{"formula": "CdHgTe2", "sg": "R3m", "case": "(11-20) surface, 9.4 Å film", "xc": "PBEsol", "valence band maximum below the vacuum level [eV]": 5.15}
{"formula": "SnPb3O4", "case": "sheet", "xc": "PBE", "remark": "doubtful", "valence band maximum below the vacuum level [eV]": 5.00}
{"formula": "monoclinic HfPt2Se5Te", "sg": "Cm", "case": "(010) facet, 7.5 Å thick layer", "xc": "PBEsol", "valence band maximum below the vacuum level [eV]": 5.28}
{"formula": "orthorhombic ordered Hf0.5Zr0.5O2", "sg": "Pmmn", "case": "(100) facet, 3.6 Å thick layer", "xc": "PBE", "valence band maximum below the vacuum level [eV]": 6.19}
{"formula": "C", "case": "silicon substitutional in a sheet, substitution level 1/32", "xc": "PBEsol+D3", "remark": "doubtful", "valence band maximum below the vacuum level [eV]": 4.35}
{"formula": "hexagonal GaSe", "sg": "P-6m2", "case": "nanosheet, N = 4 layers", "xc": "r2SCAN+D3(BJ)", "valence band maximum below the vacuum level [eV]": 5.45, "experiment": "GaSe (P-6m2): ionisation energy 5.4 eV (ultraviolet photoemission in ultrahigh vacuum)"}
{"formula": "chalcopyrite CuAlS2", "case": "(110) facet, 5.7 Å thick layer", "xc": "PBE", "valence band maximum below the vacuum level [eV]": 5.70}
{"formula": "MnBi2Te4", "case": "nanosheet", "xc": "LAK", "valence band maximum below the vacuum level [eV]": 4.99}